DFT results

formula  symmetry  system  theory  volume [Å³ per atom]  experiment
BaCu2GeS3Se  P1  -1% biaxial strain in the (100) plane  r2SCAN  22.8  -
AuCu2AsTe4  No. 121  -  HSE06  27.8  -
NaNiO2  No. 14  -  PET-OMat-S (machine-learned potential)  10.2  NaNiO2 (C2/m): volume = 9.98 Å³/atom (diffraction)
KMg2Cd2Sb3  No. 166  -  r2SCAN  30.7  -
Ti3Se2S4  C2/m  at 2 GPa  rVV10  19.7  -
ordered Cd0.8Zn0.2Te  No. 160  -  HSE06  34.1  -
chalcostibite CuSbS2  No. 62  -  r2SCAN+D3(BJ)  20.4  volume = 20.69 Å³/atom (diffraction)
Zn2BN2Cl  No. 15  -  PET-MAD-S 1.6 (machine-learned potential)  13.9  -
Hf2ZrSe4Te2  No. 156  external pressure of 1 GPa  rev-vdW-DF2  25.8  -
In4AlPAs4  No. 44  +2% axial strain in the [100] direction  r2SCAN  26.9  -
CaSnTi2O6  No. 38  -  PBEsol  12.6  -
BaSr2CaSeS3  No. 6  -  optB88-vdW  28.9  -